Simulation summary

DFT-LDA predicts that tetragonal Nb4N3 has a volume of 11.4 Å³/atom.
DFT (PBE) gives MnCoSn2O6 (R3, rhombohedral) (-3% (0001) biaxial strain) (remark: not the ground state) a volume of 11.6 Å³/atom.
DFT (PBE) predicts that a two-dimensional crystal of NbSe2 (-1.2% in-plane biaxial strain) has a density of states within about 0.2 eV of the Fermi level of 0.891 states/eV per atom, an energy relative to the unstrained cell of 4.188 meV/atom and a mean in-plane stress, positive in tension of -1.496 N/m.
DFT (PBE) predicts that VMnAs (P4/nmm, tetragonal) (remark: doubtful) has a volume of 13.4 Å³/atom. Experimentally, VMnAs (P4/nmm) has a volume of 14.97 Å³/atom (diffraction).
r2SCAN+D3(BJ)+SOC gives Ta3WC4 (Pm-3m, cubic) a density of states within about 0.2 eV of the Fermi level of 0.336 states/eV per atom, a shear modulus (Hill average) of 242.2 GPa, a Young's modulus (Hill average) of 592.6 GPa, an elastic constant C11 of 822.9 GPa, an elastic constant C12 of 124.0 GPa and an elastic constant C44 of 188.8 GPa.
MACE-MPA-0+D3(BJ) (machine-learned potential) predicts that LaScO3 (P-3m1) (remark: doubtful: the cell is unstable against strain in DFT) has an elastic constant C11 of 142.0 GPa, an elastic constant C12 of 183.2 GPa, an elastic constant C13 of 93.78 GPa, an elastic constant C33 of 180.6 GPa and an elastic constant C44 of 66.47 GPa.
SevenNet-0 (machine-learned potential) predicts that GdS (Fm-3m) (+3% biaxial strain in the (11-20) plane, other dimensions held) has an energy relative to the unstrained cell of 22.59 meV/atom and a mean in-plane stress, positive in tension of 5.139 GPa.
DFT (PBE) predicts that Sc3Al2N5 (C2/m, monoclinic) has a volume of 10.4 Å³/atom.
DFT (PBEsol) gives Ba2SnZrO6 (P4/mmm, tetragonal) a bulk modulus of 158 GPa.
r2SCAN+rVV10 gives Ca4SnAs (I4mm) a density of states within about 0.2 eV of the Fermi level of 0.900 states/eV per atom.
DFT (r2SCAN) gives MnNiBi2 (P-3m1, trigonal) (remark: doubtful) a mean Fermi velocity of 5.369 10⁵ m/s.
DFT (PBEsol) predicts that MnIrSi (Pnma, orthorhombic) (at the lattice parameters of MnCoSi) has a density of states within about 0.4 eV of the Fermi level of 0.713 states/eV per atom, a spin polarisation near the Fermi level of -10.72 % and a largest spin moment on one atom of 2.213 μB.
AM05 predicts that YScTa2O8 (P2) (+1.6% biaxial strain in the (001) plane, other dimensions held) (remark: doubtful) has a mean electron effective mass of 2.50 m_e.
DFT (PBE) predicts that MnSe (R-3m, rhombohedral) (+2% (0001) biaxial strain) has a lattice constant a of 3.897 Å, a lattice constant c of 9.142 Å, a density of 5.549 g/cm³, a mean distance to the nearest neighbour of 2.717 Å, a shortest distance from Mn to its first shell of neighbours of 2.717 Å and a longest distance from Mn to its first shell of neighbours of 2.717 Å. In experiments on unstrained MnSe (Fm-3m), the density is 5.55 g/cm³ (288 K).
GFN1-xTB (tight binding) predicts that Ga2AlAs3 (Imm2) (+1% uniaxial strain along [010]) has a lowest optical phonon at the zone centre (negative if imaginary) of 61.15 cm⁻¹.
rev-vdW-DF2 predicts that K2TaNbO6 (P4/mmm, tetragonal) (pressurized to 2 GPa) (remark: doubtful) has a mean electron effective mass of 0.39 m_e.
DFT (PBE) gives MgZn2Te3 (P-4m2, tetragonal) a hole mass (harmonic mean over directions) of 0.292 m_e.
Tersoff (force field) gives 6H-SiC (P63mc, hexagonal) (initial structure: P63mc, variant 2) a volume of 10.1 Å³/atom. In experiments on it, the volume is 10.36 Å³/atom (6-layer polytype, diffraction).
r2SCAN+rVV10 gives GeSb2S4 (R3m) (+1% uniaxial strain along [0001]) a lattice constant a of 3.830 Å, a lattice constant c of 38.78 Å, a density of 4.493 g/cm³, a mean distance to the nearest neighbour of 2.640 Å, a shortest distance from Sb to its first shell of neighbours of 2.641 Å and a longest distance from Sb to its first shell of neighbours of 2.897 Å.
DFT (PBEsol) predicts that Ge3Si2 (R-3m, rhombohedral) has a volume of 21.6 Å³/atom.
GFN1-xTB (tight binding) gives CuPt-ordered In2PAs (R3m, rhombohedral) a volume of 27.2 Å³/atom.
DFT (PBEsol) gives PtPdTe4 (C2/m, monoclinic) (-1.6% (001) biaxial strain) a longest distance from Pd to its first shell of neighbours of 2.700 Å and a strain normal to the (001) plane of 1.660 %.
MACE-MPA-0+D3(BJ) (machine-learned potential) gives HfZr3S8 (Amm2, orthorhombic) a volume of 20.2 Å³/atom.
DFT (PBEsol) predicts that ThCr2Si2-type LuIr2Si2 has a density of 12.89 g/cm³, a mean distance to the nearest neighbour of 2.507 Å, a lattice constant a of 4.022 Å, a lattice constant c of 9.807 Å and a mean distance from the Lu site to its 16 nearest neighbours of 3.124 Å. When it is measured, a = 4.031, c = 9.807 Å (powder X-ray diffraction of crushed crystals).
PET-OMat-S (machine-learned potential) gives Ge7C5 (R3, rhombohedral) a formation energy of 0.54 eV/atom.
PBEsol+U gives Ti2SnO6 (C222) a volume of 21.1 Å³/atom.
MEAM (force field) predicts that osbornite (TiN) (-2% uniaxial strain parallel to [001]) (remark: without LO-TO splitting) has a highest zone-center phonon frequency of 615 cm-1.
DFT (PBEsol) predicts that In2BSb3 (Imm2, orthorhombic) (+2.4% uniaxial strain parallel to [001]) has a volume of 28.3 Å³/atom.
PBE+D3(BJ) gives a two-dimensional crystal of InOCl (-1.2% in-plane biaxial strain) an electron affinity of 5.01 eV.
DFT (PBEsol) predicts that RuO2 (P42/mnm, tetragonal) (-3.6% (001) biaxial strain) has a lattice constant a of 4.302 Å, a lattice constant c of 3.173 Å, a density of 7.527 g/cm³, a mean distance to the nearest neighbour of 1.887 Å, a shortest distance from Ru to its first shell of neighbours of 1.887 Å and a longest distance from Ru to its first shell of neighbours of 1.962 Å. As measured, unstrained RuO2 (rutile, P42/mnm) has a density of 6.97 g/cm³. As measured, unstrained RuO2 (tetragonal, P42/mnm) has a = 4.51, c = 3.11 Å.
PET-MAD-S 1.6+D3(BJ) (machine-learned potential) predicts that rutile ZnF2 (P42/mnm) has a volume of 11.4 Å³/atom. Experimentally, it has a volume of 11.55 Å³/atom (diffraction).
DFT (PBEsol) predicts that wurtzite InN (P63mc) (-2.4% biaxial strain in the (11-20) plane) has a strain normal to the (11-20) plane of 2.377 %.